With r²SCAN, we obtain for the (01-12) surface of Mn2CoAs3 in P-3m1 a surface energy of 1.0 J/m2.

Calculations on MgCdGe2P4 in I-4 with DD-r2SCANH with spin-orbit coupling yield an excess of the least direct gap over the band gap by DD-r2SCANH of 0.01 eV.

Calculations on SrCuO2 in Cmcm with r²SCAN yield a calculated band gap of 1.1 eV. In the lab, it shows a band gap of 1.42 eV (single crystal, 300 K, polarized absorption).

Calculations on orthorhombic Co₂NiGe₃(031) surface in Pnma (slab: large) with r²SCAN yield an adsorption energy of Cl by r2SCAN of -0.99 eV.